Relaxed structures from a DFT study of interstitial Cl in AlN (P63mc)

They can include metastable forms and reference structures, such as a clean host or a free molecule. Learned potentials proposed many of the starting structures, and made any amorphous part.

A periodic cell (Al32ClN32, charge +3), relaxed in r2SCAN with forces of up to 0.23 eV/Å left:
65
Lattice="7.7677 2.6908 -4.9791 -1.5535 8.0724 -4.9791 7.7677 2.6908 4.9791" pbc="T T T"
N 4.604 9.869 -8.065
N 7.855 9.756 -8.03
Al 6.176 8.948 -7.462
Al 3.087 8.929 -7.432
Al 8.91 11.113 -7.017
N 4.618 6.299 -5.552
N 7.726 6.333 -5.588
N 6.191 8.982 -5.583
N 9.299 9.008 -5.61
N 10.795 11.643 -5.639
N 3.097 8.977 -5.543
Al 7.705 4.531 -5.186
Al 3.071 7.189 -4.971
Al 6.155 7.197 -4.985
Al 9.292 7.172 -4.966
Al 4.658 9.892 -5.008
Al 10.873 9.858 -4.955
Al 12.391 12.56 -4.978
Al 7.719 9.764 -4.889
N 7.331 4.678 -3.226
N 1.51 4.379 -3.116
N 4.491 4.519 -3.081
N 11.046 4.469 -3.053
N 6.138 7.229 -3.077
N 9.3 7.161 -3.075
N 12.401 7.188 -3.065
N 4.789 9.938 -3.119
N 10.858 9.861 -3.075
N 13.945 9.867 -3.081
N 3.026 7.231 -3.03
N 7.792 9.85 -3.03
Al 3.342 9.053 -2.569
Al 5.919 3.556 -2.458
Cl 8.344 3.633 -2.517
Al 1.637 6.061 -2.508
Al 4.615 6.293 -2.464
Al 10.872 6.251 -2.482
Al 7.702 6.445 -2.469
Al 9.344 8.958 -2.458
Al 12.401 8.97 -2.475
Al 3.033 3.546 -2.444
Al 6.238 9.002 -2.446
N 3.067 3.583 -0.559
N 6.17 3.617 -0.593
N 4.631 6.283 -0.584
N 7.736 6.254 -0.609
N 10.843 6.286 -0.595
N 13.914 6.278 -0.593
N 6.189 8.978 -0.554
N 9.299 8.959 -0.561
N 1.516 0.91 -0.54
N 9.391 3.532 -0.463
Al 3.094 1.788 0.047
Al 4.612 4.502 0.03
Al 6.176 7.171 0.01
Al 9.292 7.152 -0.025
Al 12.363 7.21 -0.004
Al 7.76 9.871 -0.004
Al 7.718 4.494 0.056
Al 10.926 4.584 0.094
N 7.76 4.486 1.939
N 10.864 4.46 1.945
Al 6.185 3.621 2.478
Al 9.313 3.571 2.521
Al 7.71 6.286 2.478

A periodic cell (Al32ClN32, charge +2, atomic moments summing to 0.8 μB), relaxed in r2SCAN with forces of up to 0.31 eV/Å left:
65
Lattice="7.7677 2.6908 -4.9791 -1.5535 8.0724 -4.9791 7.7677 2.6908 4.9791" pbc="T T T"
Cl 5.688 9.961 -8.136
N 7.951 9.841 -8.026
Al 6.886 8.536 -7.127
N 4.681 6.306 -5.563
N 7.781 6.306 -5.581
N 3.122 8.991 -5.557
N 9.339 8.973 -5.561
N 10.819 11.649 -5.602
N 6.286 8.939 -5.441
Al 12.355 12.611 -5.283
Al 4.643 4.524 -4.976
Al 7.771 4.51 -4.965
Al 0.05 7.167 -4.987
Al 3.139 7.189 -4.98
Al 9.341 7.183 -4.961
Al 4.682 9.878 -4.967
Al 10.89 9.874 -4.954
Al 6.216 7.122 -4.886
Al 7.83 9.91 -4.9
N 5.605 2.093 -3.279
N 10.876 4.516 -3.076
N 4.573 4.614 -3.074
N 7.762 4.553 -3.061
N 3.175 7.233 -3.089
N 9.346 7.195 -3.071
N 12.42 7.199 -3.071
N 14.068 9.767 -3.061
N 10.899 9.89 -3.064
N 1.543 4.501 -3.05
N 6.246 7.184 -3.021
N 4.67 9.887 -3.046
N 7.81 9.866 -3.027
Al 3.096 3.601 -2.473
Al 9.349 3.613 -2.472
Al 1.731 6.283 -2.473
Al 7.815 6.326 -2.451
Al 10.884 6.3 -2.474
Al 3.09 8.998 -2.536
Al 6.245 8.98 -2.512
Al 9.359 8.959 -2.466
Al 12.458 8.985 -2.471
Al 6.113 3.851 -2.448
Al 4.675 6.36 -2.443
Al 10.69 11.622 -2.439
N 3.115 3.599 -0.584
N 6.203 3.597 -0.599
N 9.316 3.584 -0.591
N 4.673 6.301 -0.556
N 7.791 6.288 -0.564
N 10.885 6.286 -0.571
N 13.981 6.35 -0.624
N 6.216 8.972 -0.601
N 9.362 8.971 -0.576
N 1.55 0.898 -0.546
Al 3.104 1.821 0.012
Al 4.646 4.504 0.025
Al 7.776 4.484 -0.015
Al 10.839 4.506 0.015
Al 6.237 7.174 0.02
Al 9.338 7.184 0.018
N 7.777 4.421 1.875
N 10.776 4.5 1.916
Al 6.202 3.63 2.458
Al 9.292 3.567 2.531
Al 7.838 6.146 2.473

A periodic cell (Al32ClN32, charge +2, atomic moments summing to 0.7 μB), relaxed in r2SCAN with forces of up to 0.17 eV/Å left:
65
Lattice="7.7677 2.6908 -4.9791 -1.5535 8.0724 -4.9791 7.7677 2.6908 4.9791" pbc="T T T"
N 4.719 9.847 -8.068
N 7.731 9.846 -8.056
Al 6.202 8.931 -7.45
Al 3.099 7.176 -5.894
N 4.747 6.226 -5.678
N 3.11 9.008 -5.691
N 7.809 6.246 -5.581
N 6.213 8.938 -5.555
N 9.284 8.933 -5.4
N 10.885 11.708 -5.401
Al 7.8 4.463 -4.973
Al 6.276 7.147 -4.997
Al 9.347 7.106 -4.954
Al 4.648 9.824 -4.978
Al 10.874 9.865 -4.957
Al 12.498 12.566 -4.953
Al 7.717 9.885 -4.937
Cl 3.582 6.901 -3.724
N 4.753 4.391 -3.067
N 1.584 4.516 -3.061
N 7.798 4.465 -3.072
N 10.872 4.522 -3.078
N 6.339 7.138 -3.068
N 9.365 7.13 -3.09
N 12.471 7.119 -3.09
N 4.647 9.822 -3.06
N 7.717 9.883 -3.075
N 14.052 9.853 -3.091
N 10.896 9.85 -2.944
Al 9.215 8.904 -2.615
Al 12.562 8.89 -2.597
Al 10.876 11.779 -2.616
Al 6.307 3.509 -2.467
Al 3.131 3.597 -2.473
Al 9.345 3.571 -2.491
Al 7.88 6.234 -2.466
Al 10.899 6.303 -2.472
N 2.651 7.436 -2.492
Al 6.216 8.94 -2.473
Al 5.09 6.028 -2.319
Al 1.314 6.173 -2.287
Al 3.076 9.226 -2.287
N 9.286 8.942 -0.711
N 1.581 0.878 -0.568
N 3.133 3.577 -0.591
N 6.248 3.56 -0.577
N 9.342 3.572 -0.599
N 7.806 6.26 -0.576
N 10.901 6.292 -0.577
N 14.028 6.254 -0.603
N 6.234 8.949 -0.59
N 4.689 6.258 -0.535
Al 3.133 1.777 -0.014
Al 4.683 4.412 0.021
Al 7.795 4.466 0.007
Al 10.831 4.516 0.04
Al 12.483 7.132 -0.017
Al 6.285 7.188 0.02
Al 9.351 7.202 0
Al 7.793 9.849 -0.012
N 7.795 4.468 1.896
N 10.834 4.516 1.902
Al 6.273 3.567 2.485
Al 9.327 3.583 2.52
Al 7.815 6.236 2.486

A periodic cell (Al32ClN32, charge +2, atomic moments summing to 0.8 μB), relaxed in r2SCAN with forces of up to 0.21 eV/Å left:
65
Lattice="7.7677 2.6908 -4.9791 -1.5535 8.0724 -4.9791 7.7677 2.6908 4.9791" pbc="T T T"
N 4.616 9.9 -7.837
N 7.82 9.895 -7.839
Al 3.041 8.953 -7.412
Al 6.219 8.967 -7.409
N 4.601 6.25 -5.577
N 7.836 6.233 -5.571
N 3.053 8.955 -5.542
N 9.394 8.956 -5.547
N 10.898 11.697 -5.53
N 6.218 8.949 -5.446
Al 4.554 9.948 -5.166
Al 7.883 9.938 -5.166
Al 6.221 6.988 -5.128
Al 3.104 7.176 -4.951
Al 10.908 9.892 -4.95
Al 4.62 4.495 -4.943
Al 7.78 4.468 -4.943
Al 9.341 7.172 -4.941
Al 0.159 7.261 -4.724
Al 12.271 12.656 -4.721
Al 6.218 8.892 -3.515
N 7.832 9.904 -3.253
N 6.22 7.092 -3.23
N 4.598 9.91 -3.248
N 1.559 4.492 -3.068
N 4.646 4.505 -3.052
N 7.774 4.496 -3.053
N 3.128 7.195 -3.056
N 12.417 7.185 -3.069
N 10.869 9.882 -3.059
N 10.885 4.511 -3.048
N 9.313 7.188 -3.047
N 13.986 9.835 -2.923
Al 0.053 3.559 -2.457
Al 3.111 3.597 -2.463
Al 4.686 6.303 -2.487
Al 7.756 6.301 -2.484
Al 10.871 6.299 -2.461
Al 12.382 8.949 -2.462
Al 3.11 8.986 -2.48
Al 9.314 8.975 -2.485
Al 6.207 3.675 -2.444
Al 9.334 3.668 -2.443
Al 1.632 6.252 -2.44
Cl 6.189 9.488 -1.455
N 3.117 3.6 -0.569
N 6.212 3.667 -0.575
N 9.326 3.657 -0.576
N 4.692 6.321 -0.571
N 7.749 6.308 -0.566
N 10.859 6.297 -0.567
N 9.286 8.993 -0.561
N 1.573 0.879 -0.533
N 13.954 6.282 -0.53
Al 3.1 1.83 0.041
Al 4.643 4.516 0.018
Al 7.772 4.507 0.035
Al 10.866 4.525 0.027
Al 9.313 7.19 0.016
N 6.215 8.958 0.125
Al 6.222 7.05 0.174
N 7.768 4.468 1.931
N 10.865 4.497 1.923
Al 6.194 3.604 2.5
Al 9.326 3.585 2.502

A periodic cell (Al32ClN32, charge +3), relaxed in r2SCAN with forces of up to 0.11 eV/Å left:
65
Lattice="7.7677 2.6908 -4.9791 -1.5535 8.0724 -4.9791 7.7677 2.6908 4.9791" pbc="T T T"
N 4.714 9.848 -8.075
N 7.717 9.852 -8.069
Al 6.192 8.926 -7.445
Al 3.107 7.173 -5.9
N 4.742 6.229 -5.66
N 3.118 8.998 -5.671
N 7.809 6.247 -5.583
N 6.218 8.938 -5.556
N 9.299 8.939 -5.414
N 10.887 11.691 -5.414
Al 7.802 4.462 -4.98
Al 6.283 7.15 -4.997
Al 9.353 7.097 -4.963
Al 4.658 9.83 -4.975
Al 12.509 12.565 -4.961
Al 7.716 9.891 -4.943
Al 10.887 9.857 -4.933
Cl 3.574 6.903 -3.671
N 4.746 4.405 -3.068
N 1.581 4.511 -3.06
N 7.794 4.467 -3.077
N 10.86 4.531 -3.09
N 6.324 7.138 -3.068
N 9.363 7.133 -3.097
N 12.474 7.117 -3.078
N 4.649 9.826 -3.061
N 7.725 9.877 -3.081
N 14.053 9.852 -3.078
N 10.898 9.85 -2.939
Al 9.217 8.905 -2.604
Al 12.563 8.89 -2.601
Al 10.876 11.778 -2.604
Al 6.312 3.507 -2.472
Al 3.127 3.596 -2.474
Al 9.34 3.573 -2.493
Al 7.884 6.231 -2.473
Al 10.9 6.315 -2.465
N 2.574 7.481 -2.543
Al 6.215 8.944 -2.474
Al 5.124 6.008 -2.275
Al 1.291 6.161 -2.298
Al 3.076 9.251 -2.297
N 9.3 8.94 -0.693
N 1.582 0.877 -0.577
N 3.14 3.573 -0.593
N 6.244 3.563 -0.584
N 9.343 3.573 -0.607
N 7.802 6.261 -0.584
N 10.902 6.288 -0.576
N 14.028 6.254 -0.604
N 6.24 8.945 -0.593
N 4.694 6.257 -0.514
Al 3.129 1.776 -0.025
Al 4.684 4.408 0.032
Al 7.795 4.466 0.001
Al 10.826 4.513 0.037
Al 12.484 7.125 -0.017
Al 6.29 7.191 0.032
Al 9.35 7.192 0.005
Al 7.792 9.851 -0.025
N 7.798 4.465 1.889
N 10.842 4.513 1.899
Al 6.281 3.569 2.486
Al 9.328 3.582 2.51
Al 7.815 6.227 2.486

A periodic cell (Al32ClN32, charge +2, atomic moments summing to 0.8 μB), relaxed in r2SCAN with forces of up to 0.23 eV/Å left:
65
Lattice="7.7677 2.6908 -4.9791 -1.5535 8.0724 -4.9791 7.7677 2.6908 4.9791" pbc="T T T"
Cl 5.208 9.9 -8.935
N 7.816 9.852 -8.009
N 4.63 9.913 -7.365
Al 3 8.932 -7.303
Al 6.403 8.891 -7.221
N 10.803 11.637 -5.738
N 4.685 6.29 -5.566
N 7.793 6.279 -5.561
N 9.359 8.972 -5.552
N 3.077 8.962 -5.419
N 6.272 8.957 -5.364
Al 4.67 4.491 -4.986
Al 7.768 4.486 -4.98
Al 3.121 7.13 -4.965
Al 0.044 7.175 -4.986
Al 9.336 7.187 -4.966
Al 10.894 9.914 -4.99
Al 6.242 7.115 -4.939
Al 4.659 9.876 -4.942
Al 7.857 9.91 -4.949
N 1.585 4.487 -3.072
N 4.703 4.48 -3.065
N 7.748 4.478 -3.05
N 10.809 4.53 -3.097
N 3.126 7.119 -3.101
N 6.241 7.127 -3.07
N 9.333 7.197 -3.073
N 12.388 7.242 -3.073
N 7.845 9.909 -3.081
N 10.908 9.931 -3.072
N 14.018 9.909 -3.054
N 4.649 9.874 -2.97
Al 2.952 8.891 -2.655
Al 6.343 8.924 -2.689
Al 0.05 3.604 -2.476
Al 3.132 3.595 -2.492
Al 9.314 3.592 -2.47
Al 1.603 6.254 -2.464
Al 4.675 6.288 -2.477
Al 7.81 6.286 -2.475
Al 10.867 6.301 -2.469
Al 9.367 8.978 -2.489
Al 12.445 9.023 -2.476
Al 6.215 3.769 -2.268
Al 4.591 9.863 -1.036
N 13.98 6.363 -0.763
N 6.296 8.954 -0.775
N 1.547 0.895 -0.577
N 3.12 3.606 -0.597
N 9.333 3.604 -0.58
N 4.678 6.317 -0.58
N 7.795 6.301 -0.584
N 10.896 6.286 -0.576
N 9.347 8.969 -0.597
N 6.219 3.654 -0.394
Al 3.059 1.836 0.017
Al 4.608 4.548 0.029
Al 7.837 4.539 0.028
Al 10.904 4.494 -0.01
Al 6.243 7.193 -0.012
Al 9.348 7.186 0.01
N 7.831 4.527 1.899
N 10.912 4.491 1.909
Al 6.224 3.734 2.289
Al 9.346 3.606 2.507

A periodic cell (Al78ClN78, charge +2, atomic moments summing to 0.7 μB), relaxed in r2SCAN:
157
Lattice="10.8748 2.6908 4.9791 6.2141 5.3816 -9.9581 -1.5535 8.0724 9.9581" pbc="T T T"
Al 7.799 6.277 -7.472
N 4.734 6.238 -5.683
N 7.796 6.268 -5.572
N 10.88 6.273 -5.574
Al 4.693 4.453 -4.996
Al 6.263 7.166 -5.001
Al 9.341 7.173 -4.977
Al 12.425 7.161 -4.991
N 4.734 4.405 -3.074
N 7.789 4.474 -3.064
N 12.436 7.14 -3.102
N 15.551 7.13 -3.103
N 6.329 7.153 -3.075
N 9.376 7.181 -3.077
N 7.745 9.863 -3.073
N 10.828 9.889 -3.107
N 13.985 9.865 -2.933
Al 12.302 8.908 -2.594
Al 15.654 8.902 -2.606
Al 6.278 3.506 -2.476
Al 3.119 3.593 -2.468
Al 7.88 6.265 -2.474
Al 10.897 6.259 -2.471
Al 13.989 6.279 -2.471
Al 6.212 8.959 -2.471
Al 9.298 8.973 -2.49
Al 5.099 6.03 -2.319
Al 13.963 9.876 -0.9
N 12.372 8.958 -0.698
N 13.966 11.714 -0.698
N 1.566 0.897 -0.594
N 3.11 3.598 -0.572
N 6.218 3.598 -0.578
N 4.671 6.277 -0.561
N 7.772 6.275 -0.575
N 10.883 6.281 -0.567
N 13.987 6.3 -0.57
N 6.206 8.963 -0.576
N 9.308 8.965 -0.591
N 4.676 11.658 -0.593
N 7.77 11.66 -0.588
N 10.874 11.662 -0.593
Al 3.115 1.792 0.002
Al 7.777 4.481 0.029
Al 10.876 4.484 0.023
Al 3.085 7.192 0.007
Al 9.327 7.179 0.017
Al 12.431 7.2 0.001
Al 7.764 9.873 0
Al 10.859 9.871 -0.019
Al 6.225 12.562 0.001
Al 9.319 12.561 0.001
Al 1.552 4.453 0.06
Al 4.658 4.458 0.056
Al 6.243 7.195 0.056
Al 4.69 9.889 0.056
Cl 14.441 9.606 1.276
N 0.044 1.809 1.874
N 3.117 1.801 1.898
N 6.195 1.83 1.912
N 1.556 4.477 1.939
N 4.659 4.492 1.935
N 7.769 4.486 1.932
N 10.874 4.48 1.922
N 3.106 7.18 1.901
N 6.222 7.173 1.935
N 9.317 7.176 1.922
N 12.432 7.21 1.917
N 4.667 9.863 1.933
N 7.736 9.876 1.896
N 10.788 9.873 1.887
N 15.507 12.54 1.917
N 6.215 12.562 1.9
N 9.312 12.565 1.9
N 12.378 12.631 1.888
N 13.447 10.177 2.433
Al 3.106 3.581 2.511
Al 6.212 3.607 2.526
Al 9.322 3.592 2.519
Al 1.555 6.281 2.502
Al 4.65 6.29 2.503
Al 7.771 6.271 2.526
Al 10.871 6.262 2.491
Al 3.103 8.971 2.502
Al 6.209 8.973 2.512
Al 9.25 8.974 2.495
Al 4.685 11.646 2.501
Al 7.764 11.665 2.494
Al 10.852 11.674 2.497
Al 9.317 14.355 2.489
Al 12.397 14.413 2.491
Al 12.139 8.88 2.669
Al 13.915 11.959 2.667
N -0.017 3.576 4.406
N 3.096 3.582 4.4
N 6.216 3.599 4.443
N 9.318 3.589 4.441
N 1.55 6.277 4.398
N 4.647 6.29 4.389
N 7.772 6.272 4.442
N 10.885 6.281 4.384
N 3.102 8.975 4.4
N 6.22 8.971 4.396
N 9.315 8.98 4.39
N 4.685 11.648 4.395
N 7.777 11.655 4.395
N 10.88 11.66 4.401
N 12.426 14.352 4.385
N 12.37 8.943 4.511
N 13.977 11.728 4.509
Al 1.543 4.487 4.985
Al 4.63 4.503 4.964
Al 7.769 4.485 5.019
Al 10.902 4.491 4.961
Al 3.094 7.183 4.988
Al 6.194 7.186 4.964
Al 9.343 7.191 4.967
Al 1.554 9.874 4.992
Al 4.664 9.852 4.98
Al 7.763 9.868 4.994
Al 10.833 9.889 5.048
Al 6.234 12.549 4.985
Al 9.32 12.558 4.988
Al 12.391 12.584 5.047
Al 13.99 15.222 4.963
N 0.006 7.178 6.882
N 3.094 7.18 6.884
N 6.183 7.193 6.851
N 9.358 7.203 6.858
N 4.671 9.831 6.878
N 1.555 9.883 6.89
N 7.773 9.858 6.894
N 10.868 9.881 6.925
N 9.325 12.55 6.891
N 12.414 12.564 6.924
Al 7.769 6.414 7.365
Al 1.551 6.278 7.473
Al 4.643 6.291 7.464
Al 10.88 6.28 7.483
Al 0.011 8.969 7.469
Al 3.103 8.967 7.474
Al 6.216 8.968 7.477
Al 9.328 8.982 7.499
Al 7.786 11.647 7.489
Al 10.87 11.667 7.512
N 3.113 8.975 9.373
N 6.213 8.982 9.375
N 9.318 8.962 9.395
N 7.771 11.662 9.388
N 10.873 11.666 9.4
Al 6.205 7.186 9.941
Al 9.3 7.163 9.96
Al 4.658 9.871 9.971
Al 7.768 9.87 9.975
Al 10.877 9.866 9.966
N 7.77 9.874 11.882
Al 9.342 8.988 12.448

A periodic cell (Al32ClN32, charge +2, net moment 1 μB), relaxed in HSE06 with forces of up to 0.20 eV/Å left:
65
Lattice="7.7677 2.6908 -4.9791 -1.5535 8.0724 -4.9791 7.7677 2.6908 4.9791" pbc="T T T"
N 4.715 9.844 -8.07
N 7.729 9.844 -8.058
Al 6.2 8.932 -7.452
Al 3.097 7.179 -5.902
N 4.739 6.232 -5.669
N 3.109 9.008 -5.689
N 7.809 6.248 -5.584
N 6.215 8.933 -5.556
N 9.287 8.93 -5.402
N 10.889 11.705 -5.4
Al 7.799 4.465 -4.973
Al 6.275 7.143 -4.996
Al 9.348 7.104 -4.953
Al 4.651 9.82 -4.98
Al 10.874 9.864 -4.953
Al 12.502 12.566 -4.955
Al 7.718 9.883 -4.942
Cl 3.583 6.9 -3.714
N 4.757 4.392 -3.068
N 1.584 4.517 -3.06
N 7.801 4.462 -3.072
N 10.873 4.526 -3.076
N 6.34 7.135 -3.067
N 9.367 7.135 -3.089
N 12.473 7.121 -3.091
N 4.644 9.818 -3.062
N 7.715 9.882 -3.079
N 14.048 9.851 -3.09
N 10.896 9.853 -2.949
Al 9.212 8.907 -2.613
Al 12.56 8.89 -2.587
Al 10.872 11.784 -2.611
Al 6.308 3.506 -2.468
Al 3.133 3.601 -2.472
Al 9.348 3.57 -2.491
Al 7.883 6.233 -2.469
Al 10.899 6.307 -2.471
N 2.638 7.444 -2.511
Al 6.214 8.938 -2.473
Al 5.112 6.015 -2.305
Al 1.301 6.169 -2.283
Al 3.074 9.24 -2.28
N 9.287 8.944 -0.711
N 1.58 0.88 -0.569
N 3.136 3.575 -0.589
N 6.249 3.555 -0.577
N 9.342 3.574 -0.598
N 7.812 6.259 -0.578
N 10.901 6.293 -0.575
N 14.026 6.256 -0.603
N 6.237 8.946 -0.59
N 4.688 6.261 -0.532
Al 3.129 1.776 -0.012
Al 4.687 4.413 0.018
Al 7.794 4.466 0.004
Al 10.834 4.515 0.039
Al 12.483 7.136 -0.018
Al 6.29 7.185 0.019
Al 9.352 7.204 0
Al 7.791 9.851 -0.014
N 7.793 4.466 1.894
N 10.831 4.519 1.902
Al 6.273 3.563 2.485
Al 9.325 3.582 2.519
Al 7.814 6.235 2.483

A periodic cell (Al32ClN32, charge +3), relaxed in HSE06:
65
Lattice="7.7677 2.6908 -4.9791 -1.5535 8.0724 -4.9791 7.7677 2.6908 4.9791" pbc="T T T"
N 4.713 9.845 -8.077
N 7.721 9.854 -8.069
Al 6.192 8.928 -7.446
Al 3.1 7.177 -5.914
N 3.118 8.996 -5.671
N 4.726 6.238 -5.649
N 7.806 6.25 -5.58
N 6.222 8.939 -5.556
N 9.311 8.942 -5.425
N 10.891 11.68 -5.424
Al 7.8 4.464 -4.978
Al 6.277 7.15 -4.996
Al 9.355 7.099 -4.966
Al 4.66 9.83 -4.978
Al 12.508 12.562 -4.964
Al 7.723 9.891 -4.944
Al 10.893 9.854 -4.927
Cl 3.573 6.903 -3.662
N 4.746 4.41 -3.069
N 1.58 4.512 -3.064
N 7.793 4.468 -3.074
N 10.861 4.525 -3.089
N 6.32 7.135 -3.069
N 9.364 7.135 -3.099
N 12.475 7.116 -3.073
N 4.648 9.825 -3.063
N 7.721 9.877 -3.081
N 14.055 9.852 -3.074
N 10.898 9.85 -2.94
N 2.566 7.485 -2.577
Al 9.212 8.904 -2.605
Al 12.566 8.888 -2.594
Al 10.874 11.783 -2.604
Al 6.311 3.503 -2.473
Al 3.127 3.599 -2.473
Al 9.337 3.575 -2.49
Al 7.888 6.233 -2.474
Al 10.899 6.315 -2.466
Al 6.213 8.943 -2.473
Al 5.159 5.989 -2.253
Al 1.276 6.152 -2.296
Al 3.078 9.268 -2.294
N 9.301 8.942 -0.693
N 1.579 0.879 -0.578
N 3.14 3.57 -0.593
N 6.244 3.563 -0.585
N 9.342 3.574 -0.604
N 7.802 6.261 -0.585
N 10.903 6.284 -0.576
N 14.024 6.255 -0.601
N 6.242 8.947 -0.593
N 4.698 6.254 -0.508
Al 3.126 1.775 -0.026
Al 4.683 4.404 0.036
Al 7.793 4.467 0.002
Al 10.83 4.508 0.036
Al 12.481 7.13 -0.017
Al 6.293 7.193 0.036
Al 9.35 7.19 0.001
Al 7.791 9.855 -0.026
N 7.797 4.465 1.89
N 10.841 4.516 1.898
Al 6.283 3.569 2.488
Al 9.327 3.582 2.511
Al 7.816 6.225 2.488

A periodic cell (Al32ClN32, charge +3), relaxed in DD-RSH-CAM:
65
Lattice="7.7677 2.6908 -4.9791 -1.5535 8.0724 -4.9791 7.7677 2.6908 4.9791" pbc="T T T"
N 4.711 9.845 -8.078
N 7.725 9.853 -8.069
Al 6.19 8.929 -7.448
Al 3.097 7.179 -5.92
N 3.119 8.995 -5.673
N 4.72 6.242 -5.646
N 7.805 6.252 -5.578
N 6.224 8.939 -5.558
N 9.316 8.944 -5.433
N 10.892 11.675 -5.431
Al 7.801 4.463 -4.977
Al 9.356 7.101 -4.965
Al 6.274 7.15 -4.994
Al 4.661 9.83 -4.98
Al 12.507 12.562 -4.964
Al 7.725 9.89 -4.944
Al 10.897 9.852 -4.923
Cl 3.565 6.907 -3.65
N 4.747 4.412 -3.066
N 1.579 4.512 -3.064
N 7.795 4.467 -3.073
N 10.864 4.521 -3.089
N 6.319 7.134 -3.067
N 9.363 7.137 -3.101
N 12.475 7.116 -3.072
N 4.648 9.827 -3.063
N 7.723 9.874 -3.083
N 14.055 9.852 -3.073
N 10.897 9.85 -2.936
N 2.557 7.491 -2.59
Al 9.21 8.902 -2.601
Al 12.568 8.887 -2.589
Al 10.875 11.785 -2.6
Al 6.311 3.502 -2.475
Al 3.127 3.599 -2.472
Al 9.337 3.575 -2.488
Al 7.888 6.234 -2.475
Al 10.897 6.315 -2.468
Al 6.213 8.943 -2.472
Al 5.167 5.984 -2.25
Al 1.27 6.147 -2.297
Al 3.079 9.275 -2.294
N 9.302 8.942 -0.695
N 1.58 0.879 -0.582
N 3.14 3.569 -0.591
N 6.243 3.563 -0.586
N 9.341 3.574 -0.602
N 7.801 6.261 -0.586
N 10.904 6.282 -0.578
N 14.022 6.256 -0.6
N 6.244 8.947 -0.591
N 4.702 6.253 -0.51
Al 3.126 1.773 -0.027
Al 4.683 4.404 0.038
Al 7.793 4.468 0.004
Al 10.831 4.506 0.036
Al 12.479 7.132 -0.015
Al 6.293 7.193 0.038
Al 9.35 7.189 -0.002
Al 7.793 9.856 -0.027
N 7.797 4.466 1.891
N 10.844 4.517 1.897
Al 6.284 3.57 2.49
Al 9.328 3.582 2.507
Al 7.816 6.224 2.49

A periodic cell (Al32ClN32, charge +3, net moment 2 μB), relaxed in DD-RSH-CAM with forces of up to 0.23 eV/Å left:
65
Lattice="7.7677 2.6908 -4.9791 -1.5535 8.0724 -4.9791 7.7677 2.6908 4.9791" pbc="T T T"
N 4.699 9.84 -8.073
N 7.723 9.849 -8.063
Al 6.181 8.925 -7.455
Al 3.125 7.164 -5.891
N 4.743 6.227 -5.664
N 3.122 8.997 -5.665
N 7.811 6.251 -5.581
N 6.222 8.937 -5.562
N 9.305 8.938 -5.43
N 10.891 11.686 -5.431
Al 7.802 4.462 -4.98
Al 6.272 7.142 -4.997
Al 9.359 7.096 -4.964
Al 4.665 9.835 -4.98
Al 12.513 12.561 -4.963
Al 7.719 9.891 -4.943
Al 10.898 9.851 -4.923
Cl 3.528 6.929 -3.653
N 4.744 4.404 -3.072
N 1.581 4.504 -3.064
N 7.797 4.466 -3.079
N 10.865 4.529 -3.084
N 6.323 7.139 -3.073
N 12.477 7.115 -3.082
N 9.362 7.152 -3.095
N 4.655 9.829 -3.064
N 7.734 9.87 -3.077
N 14.057 9.85 -3.083
N 10.902 9.847 -2.936
Al 9.223 8.909 -2.593
Al 12.575 8.883 -2.577
Al 10.876 11.771 -2.592
Al 6.303 3.51 -2.478
Al 3.134 3.596 -2.473
Al 9.335 3.577 -2.486
Al 7.877 6.237 -2.478
Al 10.894 6.325 -2.475
N 2.556 7.491 -2.536
Al 6.218 8.937 -2.474
Al 5.123 6.009 -2.295
Al 1.242 6.127 -2.286
Al 3.08 9.311 -2.286
N 9.304 8.939 -0.686
N 1.583 0.877 -0.576
N 3.142 3.571 -0.591
N 6.246 3.561 -0.588
N 9.343 3.573 -0.598
N 7.804 6.26 -0.588
N 10.905 6.285 -0.583
N 14.025 6.25 -0.602
N 6.243 8.944 -0.592
N 4.696 6.255 -0.529
Al 3.127 1.776 -0.023
Al 4.688 4.41 0.027
Al 7.793 4.468 -0.002
Al 10.827 4.511 0.036
Al 12.485 7.137 -0.017
Al 6.29 7.186 0.026
Al 9.348 7.184 -0.001
Al 7.792 9.853 -0.023
N 7.802 4.463 1.888
N 10.853 4.508 1.902
Al 6.287 3.571 2.486
Al 9.332 3.58 2.513
Al 7.816 6.22 2.487

A periodic cell (Al32ClN32, charge +2, net moment 1 μB), relaxed in DD-RSH-CAM with forces of up to 0.11 eV/Å left:
65
Lattice="7.7677 2.6908 -4.9791 -1.5535 8.0724 -4.9791 7.7677 2.6908 4.9791" pbc="T T T"
N 4.712 9.842 -8.07
N 7.723 9.843 -8.052
Al 6.195 8.931 -7.454
Al 3.103 7.175 -5.894
N 4.743 6.228 -5.675
N 3.111 9.004 -5.691
N 7.809 6.248 -5.58
N 6.215 8.937 -5.556
N 9.292 8.936 -5.412
N 10.888 11.7 -5.413
Al 7.801 4.462 -4.974
Al 6.272 7.146 -4.997
Al 9.349 7.11 -4.956
Al 4.649 9.822 -4.979
Al 12.497 12.561 -4.953
Al 7.721 9.882 -4.937
Al 10.88 9.862 -4.94
Cl 3.576 6.902 -3.7
N 4.761 4.39 -3.066
N 1.581 4.518 -3.06
N 7.801 4.464 -3.071
N 10.871 4.531 -3.075
N 6.345 7.132 -3.067
N 9.365 7.139 -3.093
N 12.474 7.12 -3.09
N 4.645 9.822 -3.058
N 14.052 9.85 -3.091
N 7.716 9.88 -3.076
N 10.896 9.85 -2.939
Al 9.21 8.904 -2.604
Al 12.569 8.887 -2.584
Al 10.874 11.784 -2.605
Al 6.309 3.503 -2.471
Al 3.132 3.601 -2.472
Al 9.347 3.571 -2.488
Al 7.887 6.236 -2.471
Al 10.895 6.309 -2.476
N 2.609 7.46 -2.543
Al 6.213 8.935 -2.471
Al 5.12 6.011 -2.312
Al 1.29 6.166 -2.284
Al 3.071 9.25 -2.284
N 9.29 8.944 -0.712
N 1.583 0.877 -0.57
N 3.134 3.574 -0.589
N 6.249 3.559 -0.58
N 9.342 3.573 -0.595
N 7.807 6.26 -0.579
N 10.903 6.291 -0.578
N 14.026 6.253 -0.602
N 6.238 8.95 -0.588
N 4.69 6.258 -0.545
Al 3.133 1.776 -0.012
Al 4.684 4.412 0.02
Al 7.795 4.466 0.006
Al 10.835 4.514 0.04
Al 12.482 7.136 -0.017
Al 6.284 7.188 0.019
Al 9.353 7.202 -0.002
Al 7.794 9.85 -0.01
N 7.795 4.467 1.895
N 10.837 4.519 1.902
Al 6.276 3.567 2.485
Al 9.328 3.583 2.517
Al 7.816 6.232 2.486
